Crystal, Theory, a [Å], b [Å], Unit-cell parameter c [Å], observed
orthorhombic trichromium dicarbide, PBE+D3, 5.434, 2.769, 11.373, "a = 5.533, b = 2.829, c = 11.472 Å (diffraction, on the paper's own axes)"